Simulation summary

Task: estimate the PBE result for Ni₂PdIrSi₄ in #6 (under biaxial strain of +2% in the (010) plane, other dimensions fixed).
Answer: DOS near EF (about ±0.2 eV) 0.297 states/eV per atom

Q: What does r2SCAN give for WC-type VN (remark: doubtful)?
A: The DOS near EF (about ±0.2 eV) is 0.123 states/eV per atom.

Task: estimate the r2SCAN+rVV10 result for YLa in #160 (under biaxial strain of -1.5% in the (0001) plane, other dimensions fixed).
Answer: DOS near EF (about ±0.2 eV) 1.407 states/eV per atom

Task: estimate the LAK result for PdReAs in #157.
Answer: DOS near EF (about ±0.2 eV) 0.779 states/eV per atom

Task: estimate the LDA result for Al₄AuPd in #166 (under 7.5 GPa pressure).
Answer: DOS near EF (about ±0.2 eV) 0.334 states/eV per atom

Task: estimate the LDA result for SnFeBa₂O₆ in #123 (remark: doubtful).
Answer: DOS near EF (about ±0.2 eV) 0.103 states/eV per atom and spin polarisation near the Fermi level 8.41 %

Task: estimate the PBE result for ordered NiTe₀.₅Se₀.₅ in #187.
Answer: DOS near EF (about ±0.2 eV) 0.649 states/eV per atom and average vF 4.128 10⁵ m/s

Q: What does PBE give for InAu₂ in #194 (under 2.5 GPa pressure)?
A: The DOS near EF (about ±0.2 eV) is 0.264 states/eV per atom.

Q: What does PBEsol give for Zr2AlC MAX phase in P63/mmc?
A: The DOS near EF (about ±0.2 eV) is 0.329 states/eV per atom.

Task: estimate the PBE result for NiCo₅Ir₂ in #12.
Answer: DOS near EF (about ±0.2 eV) 1.211 states/eV per atom, spin polarisation near the Fermi level -36.17 % and largest local spin magnetic moment μ_spin 1.788 μ_B

Q: What does PBEsol give for Pt in Fm-3m?
A: The DOS near EF (about ±0.2 eV) is 1.790 states/eV per atom, the average vF is 4.367 10⁵ m/s, the Voigt–Reuss–Hill shear modulus is 66.02 GPa, the E_VRH is 184.1 GPa, the second-order elastic constant C11 is 358.3 GPa and the second-order elastic constant C12 is 255.7 GPa.
In the lab, it shows a shear modulus of 60.9 GPa (annealed), a Young's modulus of 170 GPa (polycrystal, wire), a C11 of 346 GPa (single crystal) and a C12 of 250.7 GPa (fcc, 298 K).

Q: What does LDA give for AlCo₂Mo in #225 (uniaxial [001] strain of +3%, laterally clamped)?
A: The DOS near EF (about ±0.2 eV) is 1.166 states/eV per atom, the average vF is 2.025 10⁵ m/s, the spin polarisation near the Fermi level is -32.80 %, the largest local spin magnetic moment μ_spin is 0.772 μ_B, the energy relative to the unstrained structure is 6.831 meV/atom and the stress along the uniaxial loading direction (positive for tension) is 6.160 GPa.

Task: estimate the PBEsol result for Ti₅Te₄ in #87.
Answer: DOS near EF (about ±0.2 eV) 0.728 states/eV per atom

Task: estimate the PW91 result for a two-dimensional (2D) nanosheet of ordered ReSeS₀.₅Te₀.₅.
Answer: DOS near EF (about ±0.2 eV) 0.257 states/eV per atom

Task: estimate the PBEsol result for a two-dimensional (2D) nanosheet of NbHfS₄ (εxx = +2.4%, other strain components zero, x ∥ shortest lattice vector).
Answer: DOS near EF (about ±0.2 eV) 0.400 states/eV per atom, energy relative to the unstrained structure 5.051 meV/atom and uniaxial stress (tension positive) 2.064 N/m

Q: What does r2SCAN give for Nb2TaCN2 in I4mm?
A: The DOS near EF (about ±0.2 eV) is 0.400 states/eV per atom.

Task: estimate the PBE result for CsCl-type AlNi.
Answer: DOS near EF (about ±0.2 eV) 0.423 states/eV per atom, Voigt–Reuss–Hill shear modulus 72.05 GPa, E_VRH 187.9 GPa, second-order elastic constant C11 205.5 GPa, second-order elastic constant C12 136.8 GPa and second-order elastic constant C44 117.7 GPa
When it is measured, the shear modulus is 71.5 GPa (polycrystal, 295 K), the Young's modulus is 206 GPa (B2), the C11 is 211.5 GPa (single crystal), the C12 is 143.2 GPa (single crystal) and the C44 is 116.8 GPa (single crystal).

Q: What does PBE give for SnCuAg₂ in #31 (under 4 GPa pressure)?
A: The DOS near EF (about ±0.2 eV) is 0.257 states/eV per atom.

Q: What does PBEsol give for RuPtPdNi in Pmmm (on the lattice of FePtPdNi)?
A: The DOS near EF (about ±0.2 eV) is 1.502 states/eV per atom, the average vF is 2.992 10⁵ m/s and the largest local spin magnetic moment μ_spin is 0.000 μ_B.

Q: What does PBE+D3(BJ) give for Hf2S2SeTe in P3m1?
A: The DOS near EF (about ±0.2 eV) is 0.233 states/eV per atom.

Task: estimate the LDA result for TaHfSi₂ in #47.
Answer: DOS near EF (about ±0.2 eV) 0.520 states/eV per atom

Q: What does PBE give for Fe2CoPt5Ni2 in P4mm?
A: The DOS near EF (about ±0.2 eV) is 1.082 states/eV per atom, the spin polarisation near the Fermi level is -49.07 % and the largest local spin magnetic moment μ_spin is 2.964 μ_B.

Q: What does PBEsol give for Co₂Mo in #227 (uniaxial strain ∥ [001]: +1.5%)?
A: The DOS near EF (about ±0.2 eV) is 1.646 states/eV per atom, the spin polarisation near the Fermi level is -22.47 %, the largest local spin magnetic moment μ_spin is 0.627 μ_B, the energy relative to the unstrained structure is 2.560 meV/atom and the stress along the uniaxial loading direction (positive for tension) is 4.710 GPa.

Q: What does r2SCAN give for ordered In₀.₅Ga₀.₅Se₀.₂₅Te₀.₇₅ in #25 (+4.5% [001]/[100] shear strain)?
A: The DOS near EF (about ±0.2 eV) is 0.395 states/eV per atom, the energy relative to the unstrained structure is 2.688 meV/atom and the τ_shear is 0.499 GPa.